- HfPd4Al3 in R-3m, (11-20) surface, 6.6 Å film: DFT-HSE06 computed band gap 0.00 eV
- HfSe3 in P2_1/m, sheet, 2-layer stack: HSE06+D3 computed band gap 1.05 eV [experiment: bulk HfSe3 (P21/m): band gap 1.02 eV]
- Sn2Si7C3 in Cm: r2SCAN-L computed band gap 0.00 eV
- CrTiP8 in C2: PBEsol+SOC computed band gap 0.00 eV
- SnWS2Se2 in Cm: DFT-HSE06 computed band gap 0.00 eV
- In2Zn2O5 in R3m, (11-20) slab, 3.4 Å thick film: PBEsol+D3 computed band gap 1.15 eV [experiment: In2Zn2O5 (phase not stated): band gap 2.9 eV (3.6e+20 carriers per cm³)]
- ordered In0.5GaAl0.5O3 in C2/c, (001) slab, 10.4 Å thick film: DFT-HSE06 computed band gap 3.21 eV
- La2Mg2N2SO in Pm: vdW-DF2 computed band gap 0.75 eV
- In3Ga2PSb4 in Imm2, (100) surface, 8.8 Å film: DFT-r2SCAN computed band gap 0.77 eV
- In2Te3 in R-3c, (10-11) surface, 12.2 Å film: DFT-HSE06 computed band gap 0.93 eV [experiment: bulk In2Te3 (F-43m): band gap 1.0 eV (298 K)]
- YHfIr2 in Immm: DFT-HSE06 computed band gap 0.00 eV
- CuSr2Ba, (11-20) film, ca. 9 Å thick, in the ordered crystal's own setting: DFT-HSE06 computed band gap 0.00 eV
- CaSrGe in P4/nmm, (100) slab, 12.2 Å thick film: HISS computed band gap 0.44 eV
- Cu2Ag7 in C2/m: DFT-HSE06 computed band gap 0.00 eV
- NaLi3B4C4 in P-6m2: HSEsol computed band gap 0.00 eV
- Hf5MgN6 in C2/m, (010) slab, 4.7 Å thick film: BEEF-vdW computed band gap 0.00 eV
- AuY5Te4, (001) film, roughly 9 angstroms thick, using the ordered phase's crystallographic axes, outermost yttrium atoms replaced by gadolinium: HISS computed band gap 0.00 eV
- TaVC2, (100) film, ~13 Å thick, outermost V replaced by W: DFT-PBEsol computed band gap 0.00 eV
- Mn2FeB2 in P4/mbm, (101) surface, 7.7 Å film: HISS computed band gap 0.00 eV
- Ni2MnSr3O9 in P-3m1: DFT-HSE06 computed band gap 0.00 eV
- BiSc4TeSe2 in I-4m2: DFT-r2SCAN computed band gap 0.00 eV
- CdK2GeO4 in I-4: HISS computed band gap 4.91 eV
- Ga2CuAuO4 in P-6m2, (11-20) slab, 4.5 Å thick film: DFT-HSE06 computed band gap 1.56 eV
- InAg3Mg2 in P-3m1, (10-10) slab, 12.2 Å thick film: vdW-DF-cx computed band gap 0.00 eV
- Ca2MgO3 in Immm, (001) surface, 9.8 Å film: MS-PBEl computed band gap 2.23 eV
- Al5Ru6Ti in Cmmm: DFT-HSE06 computed band gap 0.00 eV
- Cu2MgSiS2Se2 in Fmm2, (110) slab, 8.3 Å thick film: DFT-HSE06 computed band gap 1.81 eV
- NaHgPS4 in I-4, (100) surface, 12.7 Å film: HISS (remark: doubtful: the cells may differ in a second way, such as a distortion that only some of them made, so their differences needn't come from the stated change) computed band gap 3.84 eV
- ordered In0.5Al1.5NP in P3m1, (11-20) slab, 5.3 Å thick film: DFT-PBEsol computed band gap 0.92 eV
- Ag2SbAsSe2 in Pmn2_1: DFT-HSE06 computed band gap 0.48 eV
- AlCu4 in P-3m1, (0001) slab, 20.3 Å thick film: HSE12s computed band gap 0.00 eV
- Ga3NP2 in Imm2, (010) slab, 16.4 Å thick film: HSEsol computed band gap 1.07 eV